Computed values

## Mg₆Sn₂NH (No. 225)
r2SCAN meta-GGA results
average volume per atom: 17 Å^3/atom

## Mg₅Ga₆O₁₄ (No. 2)
DD-RSH-CAM with spin-orbit coupling results
computed Eg: 6.3 eV

## Cu₂MoO₄ (No. 15), temperature: 900, bands: hse06, carriers: electrons, doping: 19
strained cells' levels (r2SCAN, without spin-orbit coupling) results
electron DP constant: 1.6 eV

## Ga₂GeTe (No. 26)
r2SCAN+rVV10 results
smallest principal value of the conduction-band effective mass tensor: 0.21 m₀
m*e along the heaviest axis: 0.37 m₀
splitting between the lowest and next conduction bands at the conduction band minimum: 0.29 eV
minimum interband spacing to the next-higher band over near-edge electron states: 0.07 eV
energy separation between the CBM and the opposite-spin conduction band edge: 0.00 eV
minimum eigenvalue of the hole effective-mass tensor: 0.59 m₀

## Ta₂V₃Al (No. 194)
r2SCAN meta-GGA results
bulk resistivity at room temperature: 118 uOhm cm

## Zr₂NiOsSb₂ (No. 115), (001)-oriented surface, no spin
r2SCAN meta-GGA results
γ_surf: 1.8 J m-2

## Nb₆CdSi (No. 210)
r2SCAN meta-GGA results
magnetic moment per atom: 0.0 μB/atom

## Li₂ScZrSb₈O₁₅N (No. 5), gap: HSE06, wavelength: 589, thickness: 500
r2SCAN+rVV10 with independent particles and HSE06's gap, at 589 nm results
sub-direct-gap refractive index n(589 nm): 2.22
birefringence at 589 nm (if below the direct band gap): 0.068

## In₂Po₂O₇ (No. 227)
r2SCANh results
computed minimum direct energy gap: 2.89 eV
computed energy gap including spin-orbit interaction: 2.49 eV
theoretical density: 8.62 g/cc
formation energy with respect to competing phases: 165 meV/atom

## quartz-type germanium oxide
Boltzmann equation in r2SCAN results
off-diagonal share of the lattice thermal conductivity at 300 K from r2SCAN Boltzmann transport: 4.00 %
ratio of κL in the most conductive direction to that in the least conductive at 300 K (Boltzmann transport, r²SCAN): 2.16
r2SCAN BTE phonon thermal conductivity κph in the direction of poorest heat conduction at 300 K: 4.91 W m-1 K-1
mode-averaged phonon linewidth normalized by frequency at 300 K with the r2SCAN meta-GGA: 1.6 %
orientationally averaged κ_lat at 300 K from r2SCAN: 6.81 W m-1 K-1
lab value: GeO2 (P42/mnm): thermal conductivity = 52.9 W/(m K) (film, 1100 nm, along c, 300 K, time-domain thermoreflectance)

## NaSnBi₃ (No. 11)
r2SCAN meta-GGA results
average volume per atom: 33 Å^3/atom

## OsN₃F₂ (No. 2)
DD-r2SCANH with spin-orbit coupling results
computed Eg: 4.5 eV

## Se₂S (No. 13), temperature: 600, bands: hse06, carriers: holes, doping: 19
r2SCAN's bands fitted to HSE06's (with spin-orbit coupling) results
band-gap energy of the bands employed, from HSE06 with spin-orbit coupling (SOC): 1.66 eV

## NaAg₃Ti₂Se₆ (No. 8)
r2SCAN+rVV10 results
average volume per atom: 23 Å^3/atom

## RuAsSe (No. 14), (111̄)-oriented surface
r2SCAN+rVV10 results
remark: may be polar
γ_surf: 1.5 J m-2

## HfTaCoNiSi₂ (No. 160)
r2SCAN meta-GGA results
E_form: -0.7 eV per atom